## AuPd3Ca4 in P4/mmm
r2SCAN meta-GGA results
mean Bader basin volume (Ca): 13.6 Å³
mean Bader basin volume (Pd): 30.0 Å³
mean Bader basin volume (Au): 32.1 Å³

## PdIr2F9 in P321
r2SCAN meta-GGA results
states at the Fermi level per eV per atom of its element (Pd 4d): 0.24
states at the Fermi level per eV per atom of its element (Ir 5d): 1.44
states at the Fermi level per eV per atom of its element (F 2p): 0.13

## Gd2LiAsS2 in Immm
r2SCAN meta-GGA results
hole mass (along a): 0.25 m_e
hole mass (along c): 0.98 m_e
hole mass (along b): 2.3 m_e

## Fe9Ta2Y in R-3m
r2SCAN meta-GGA results
nearest neighbours (Fe–Fe): 2.39 Å
nearest neighbours (Ta–Fe): 2.81 Å
nearest neighbours (Y–Fe): 2.85 Å

## SrLaAgS3 in Cmcm
r2SCAN+rVV10 results
hole mass (along a): 1.2 m_e
hole mass (along c): 1.8 m_e
hole mass (along b): 1.8 m_e

## IrVZr in Imma
r2SCAN meta-GGA results
calculated band gap: 0.00 eV

## Ga5Cu2Ba in Immm
r2SCAN meta-GGA results
volume: 18.7 Å³/atom

## TaLiO3 in P4mm
r2SCAN meta-GGA results
energy above hull: 93 meV/atom
cohesive energy: 6.46 eV/atom
density: 6.35 g/cm³
formation energy with spin-orbit coupling: -2.850 eV/atom
measured: TaLiO3 (R3c): density = 7.454 g/cm³; TaLiO3 (rhombohedral, R3c): formation enthalpy = -1416 kJ/mol (powder, 298 K, oxide melt solution calorimetry with thermochemical cycle)

## Cs2PbF6 in P-3m1
r2SCAN+SOC results
valence spin splitting: 0.00 meV
valence spin splitting coefficient α: 0.00 eV Å
conduction spin splitting: 0.00 meV
conduction spin splitting coefficient α: 0.00 eV Å

## BaCaZn2 in P4/mmm
r2SCAN meta-GGA results
permittivity at 633 nm (ε1): -6.9
permittivity at 633 nm (ε2): 11

## AgCu4Ca in F-43m
r2SCAN meta-GGA results
mean Bader basin volume (Ca): 12.1 Å³
mean Bader basin volume (Cu): 14.4 Å³
mean Bader basin volume (Ag): 19.9 Å³

## C24H18Cl2N2PdS2 in P-1
r2SCAN+rVV10 results
electrons per atom (filled shells, C 2p): 2.8
band centre from the valence band top (filled shells, C 2p): -5.52 eV
electrons per atom (filled shells, S 3p): 3.7
band centre from the valence band top (filled shells, S 3p): -5.08 eV
electrons per atom (filled shells, Cl 3p): 5.6
band centre from the valence band top (filled shells, Cl 3p): -2.69 eV

## C10H8Ag3ClN2O4S2 in C2/c
r2SCAN+SOC results
valence spin splitting: 0.00 meV
valence spin splitting coefficient α: 0.00 eV Å
conduction spin splitting: 0.00 meV
conduction spin splitting coefficient α: 0.00 eV Å

## Zr6CO in P-31c
r2SCAN meta-GGA results
bulk modulus: 132 GPa

## Ir2MgGe in P4/mmm
r2SCAN meta-GGA results
quadrupole coupling size (Ge): 8.32 MHz
highest NQR line (Ge): 1.39 MHz

## InPdLa4 in F-43m
r2SCAN meta-GGA results
magnetisation: 0.067 T
spin polarisation at Fermi level: 18 %